Computed values

Compound & Symmetry & Case & Method & Computed minimum direct band gap [eV] & measured \\
\hline
Ruddlesden–Popper Sr₃Ti₂O₇ & - & -1.6% uniaxial strain along [110] & LAK & 2.787 & - \\
AlBP2 & P-6m2 & - & HSE06 & 1.603 & - \\
orthorhombic CaSrTi₂O₆ & No. 25 & - & PBE & 2.414 & - \\
Zr₂S₃Se & - & 2D slab, +0.8% biaxial strain in its plane & GLLB-SC & 2.225 & - \\
trigonal MgZnSSe & No. 156 & - & GW (G₀W₀@PBE) & 3.138 & - \\
trigonal KAlMo₂O₈ & No. 164 & +1.2% biaxial strain in the (0001) plane & HSE06@PBE & 5.655 & - \\
monoclinic InGa₂AlO₆ & No. 8 & +1.5% biaxial strain in the (010) plane, other dimensions held & optB88-vdW & 1.793 & - \\
ZnO & F-43m & - & PBEsol+D3 & 0.604 & band gap 3.27 eV (zinc blende) \\
rhombohedral ScInGa₂O₆ & No. 146 & at 3 GPa & PBEsol & 3.089 & - \\
HfZrO4 & P-4m2 & +1.5% biaxial strain in the (001) plane, other dimensions held & PBE & 4.132 & - \\
hexagonal SrTiO₃ & No. 194 & - & PBE0 & 4.020 & SrTiO3 (perovskite, Pm-3m): smallest direct gap 3.75 eV (ellipsometry) \\
trigonal CaCd₂As₂ & No. 164 & -1.5% biaxial strain in the (0001) plane, other dimensions held & HSE06@PBE & 0.899 & - \\
tetragonal Hf₃ZrO₈ & No. 111 & -2% uniaxial strain along [001] & LDA & 4.064 & - \\
YScIn2N4 & Cm & - & GW (G₀W₀@PBE) & 1.804 & - \\
Ga2SbAsSe3Te3 & - & sheet & HSE06@PBE & 1.145 & - \\
rhombohedral BiAsSe₂Te & No. 160 & on the lattice of BiSbSe2Te & GW (G₀W₀@PBE) & 0.693 & - \\